DFT results

NiPdSi2(010) surface (space group Pmn21, orthorhombic), thickness t = 5.3 Å; AM05 (remark: doubtful: it includes the strain energy of another functional's geometry); surface energy: 2.01 J/m²
ordered Cd0.5Zn0.5O (space group R3m, rhombohedral), neutral Cd-site vacancy, 28-atom supercell; DFT (PBEsol); net spin moment of the cell: 1.901 μB; largest spin moment on one atom: 0.258 μB
GeP (space group C2/m), sheet, 2 layers; PBE+D3; mean electron effective mass: 0.31 electron masses
Cu2GaO4Sc (space group P-3m1, trigonal), Ti-on-Ga substitution, 1-in-4 replacement; DFT (PBE); substitution energy: -2.25 eV
GeSiO4 (space group C2221); vdW-DF-cx (remark: doubtful: it includes the strain energy of another functional's geometry); formation energy: -2.23 eV per atom
Ga5AlN6 (space group P3m1), Ge substituting for Ga (site 5 of 5), 1 in 20; r2SCAN+rVV10 (remark: doubtful); substitution energy: 2.63 eV
Janus SnSSe (space group P3m1), sheet, 3 layers; PBE+D3(BJ) (remark: doubtful); ionization potential: 5.67 eV
HfZrO4 (space group I41/a), (110) surface, 7.1 Å film; TPSS (remark: doubtful: it includes the strain energy of another functional's geometry); surface energy: 1.06 J/m²
MoS4Ta (space group P-6m2, hexagonal), As-on-S substitution (next to 3 Mo), 1-in-36 replacement; PBE+D3(BJ); substitution energy: 1.87 eV
AsLi3 (space group P6/mmm, hexagonal); DFT (PBE); volume: 21.9 Å³ per atom [expt.: AsLi3 (P63/mmc): volume = 16.27 Å³/atom (diffraction)]
AsIRh (space group P3m1, trigonal), nanosheet, thickness of 3 layers; PBE+D3(BJ) (remark: doubtful); work function: 4.55 eV
NbSiC2 (space group P3m1), neutral Nb vacancy (site 1 of 3), 48-atom cell, from the pure elements; DFT (PBE) (remark: doubtful: it includes the strain energy of another functional's geometry); formation energy: 3.93 eV
AuInPd2Sn (space group P3m1, trigonal), Fe-on-Pd substitution (next to 3 Au, 2 In, 3 Pd and 3 Sn), 1-in-12 replacement; r2SCAN meta-GGA (remark: doubtful); net spin moment of the cell: 2.542 μB
AsCl5FKRb2 (space group I4mm, tetragonal); r2SCAN meta-GGA (remark: doubtful: the cell and its end members may not have kept one structure); energy of mixing from Rb2KAsF6 and Rb2KAsCl6 in the Fm-3m structure: -6.098 meV/atom
Cd2HgSeTe2 (space group P3m1), (11-20) surface, 9.0 Å film; r2SCAN meta-GGA; electron affinity: 4.01 eV
hexagonal-diamond Ge(11-20) surface, H-passivated thin film, t = 16.2 Å; SCAN; electron affinity: 3.70 eV
BiSb3Se2Te4 (space group Cm, monoclinic); r2SCAN+rVV10; calculated gap between filled and empty levels: 0.084 eV
NaCl-type CHf, vanadium-on-Hf substitution, 1-in-16 replacement; r2SCAN meta-GGA (remark: doubtful); substitution energy: 2.06 eV
Cd2MgO2S2Zn (space group Amm2, orthorhombic), neutral Zn self-interstitial, pure-element reservoirs, 32-atom supercell; PW91 (remark: doubtful: it includes the strain energy of another functional's geometry); formation energy: 1.85 eV
Bi2CaMg2(0001) surface (space group P-3m1, trigonal), thickness t = 7.6 Å; PET-OMat-S+D3(BJ) (machine-learned potential); surface energy: 0.70 J/m²
ClPW, neutral P-on-Cl antisite in a sheet, 36-atom supercell; DFT (PBEsol) (remark: doubtful); work function: 6.17 eV
ordered Cs0.5Rb0.5H(11-20) surface (space group R-3m, rhombohedral), thickness t = 4.3 Å; DFT (PBEsol); ionization potential: 3.16 eV
NbP (space group I41md, tetragonal); DFT (PBE); calculated gap between filled and empty levels: 0.018 eV
O3SnZn (space group R32, rhombohedral), neutral Sn-site vacancy, pure-element reservoirs, 40-atom supercell; DFT (PBEsol); formation energy: 9.84 eV